DFT results

We ran HSE06 on Al₅N₂PSbAs (Cm, #8) and found that its calculated E_g is 0.00 eV. When ordered Hf₀.₅Zr₀.₂₅Ti₀.₂₅Se₂ (C2/m, #12) is calculated with r2SCAN+rVV10, the formation energy from the elements is -1.48 eV/atom. We ran r2SCAN on RaMgPH (P3m1, #156) (-0.5% equibiaxial strain in (0001)) and found that its static dielectric constant κ is 14.1. We ran rev-vdW-DF2 on CaYbCo4Ge4 (Cmmm) and found that its formation energy from the elements is -0.54 eV/atom. We ran r2SCAN on Pd4Se (P-421c) (+3.6% uniaxial strain along [001]) and found that its DOS within ~0.2 eV of E_F is 0.465 states/eV per atom, its E(ε) − E(0) is 4.276 meV per atom and its stress along the uniaxial loading direction (positive for tension) is 2.200 GPa. We ran PBEsol on ordered TlSi₀.₂₅Ge₀.₇₅P (Cm, #8) (remark: without LO-TO splitting) and found that its maximum zone-center phonon frequency (no LO-TO splitting) is 356 cm⁻¹. When Hf₂PdCu₂ (I4/mmm, #139) is calculated with PBEsol, the single-crystal elastic constant C33 is 182.1 GPa, the single-crystal elastic constant C44 is 52.31 GPa and the polycrystalline Poisson's ratio ν (Hill average) is 0.420. We ran PBEsol on TiV₂Si₂ (P4/mbm, #127) and found that its formation energy from the elements is -0.67 eV/atom. When Hf2B (R3m) is calculated with HISS, the volume per atom is 16.3 A^3/atom. When ScTiZr₆Cu₄ (I4mm, #107) (-2.4% equibiaxial strain in (001)) is calculated with HSE06, the DOS within ~0.4 eV of E_F is 0.456 states/eV per atom, the E(ε) − E(0) is 10.52 meV per atom and the mean biaxial stress (tension positive) is -3.730 GPa. We ran SevenNet-l3i5 (machine-learned potential) on ZnPbHgSnS₄ (Pmm2, #25) and found that its volume per atom is 23.4 A^3/atom. We ran HSEsol on PNO (I212121) and found that its calculated E_g^dir is 7.165 eV. When B₃As₂Sb (I-4m2, #119) (at 10 GPa) is calculated with rMS-RPBEl, the volume per atom is 14.3 A^3/atom. When Zn₂Hf₂SO₅ (P1, #1) is calculated with RS-DDH, the calculated E_g is 4.04 eV. When NaY₂AgSe₄ (P2/m, #10) (uniaxial ε_[010] = -3%, ε_⊥ = 0) is calculated with HSE06, the calculated E_g^dir is 2.637 eV, the E(ε) − E(0) is 7.491 meV per atom and the stress along the uniaxial loading direction (positive for tension) is -3.310 GPa. When WSe₃ (tungsten triselenide) (Im-3, #204) (-2% equibiaxial strain in (001)) is calculated with HISS, the calculated E_g is 0.00 eV. When Li₂PtH₆ (lithium hexahydridoplatinate(IV)) (Fm-3m, #225) (biaxially strained by +3.6% in the (001) plane, cell otherwise fixed) is calculated with TPSSh, the calculated E_g is 3.92 eV. When ordered InP₀.₈Sb₀.₂ (I-4m2, #119) (-2% equibiaxial strain in (001)) is calculated with GFN1-xTB (tight binding), the volume per atom is 27.5 A^3/atom. When RhSn₂ (I4/mcm, #140) (+2% equibiaxial strain in (001)) is calculated with MACE-MPA-0 (machine-learned potential), the volume per atom is 20.7 A^3/atom. As measured, unstrained RhSn2 (I4/mcm) has a volume of 19.25 Å³/atom (diffraction). When Au₄Ca₄BiSb₃ (P-43m, #215) is calculated with PET-MAD-S 1.6 (machine-learned potential), the formation energy from the elements is -0.88 eV/atom. When Al₂SSe₂ (Imm2, #44) is calculated with PBEsol (remark: without LO-TO splitting), the maximum zone-center phonon frequency (no LO-TO splitting) is 477 cm⁻¹. When ordered Cs₀.₂₅K₀.₇₅Cl (Cmmm, #65) is calculated with r2SCAN+D4 (remark: without LO-TO splitting), the maximum zone-center phonon frequency (no LO-TO splitting) is 163 cm⁻¹. When AgRhGeS₄ (Imma, #74) is calculated with PBEsol, the volume per atom is 18.3 A^3/atom. We ran HSE06 on RhCd₂ (P4/mmm, #123) and found that its calculated E_g is 0.00 eV.